Calculated properties

Na4HCl3 (No. 221) by DFT-PBE (remark: doubtful: the cell and its end members may not have kept one structure) -> ΔH_mix relative to NaCl (Fm-3m) and NaH (Fm-3m) 41.69 meV/atom
lanthanum gallate (LaGaO3) (No. 167), constrained to the LaAlO3 lattice by SCAN -> theoretical bandgap energy 4.98 eV [experimental value: unstrained LaGaO3 (Pnma): band gap 4.4 eV]
rock-salt CaSe (Fm-3m), at 1.5 GPa by DFT-r2SCAN -> average volume per atom 25.5 Å³ per atom
cristobalite-like boron phosphate, +2% biaxial strain parallel to (100) by DFT-r2SCAN -> directional harmonic mean hole mass ⟨1/m_h*⟩⁻¹ 3.787 m_e, strain energy E_s 4.658 meV/atom, half-trace of the in-plane stress tensor (compression negative) 4.172 GPa
V2W (No. 227) by DFT-PBEsol -> direction-averaged ω_p 4.479 eV, product of resistivity and electron mean free path, averaged over directions 11.88 10⁻¹⁶ Ω m², polycrystalline Poisson's ratio ν (Hill average) 0.323, polycrystalline P-wave velocity 5.797 km s⁻¹, isotropic aggregate V_S 2.962 km s⁻¹, Debye temperature (elastic) 411.7 K
Be2MgN2 (No. 164), pressure: 1.5 GPa by HSE06@PBE -> theoretical direct band gap 6.611 eV
cubic rubidium selenide, -1.5% biaxial strain parallel to (001) by DFT-PBEsol (remark: doubtful) -> directional harmonic mean hole mass ⟨1/m_h*⟩⁻¹ 2.218 m_e
cubic cadmium fluoride, pressure: 3 GPa by WC -> average electron effective mass 0.37 m_e [experimental value: CdF2 (Fm-3m) at ambient pressure: electron mass 0.4 m_e]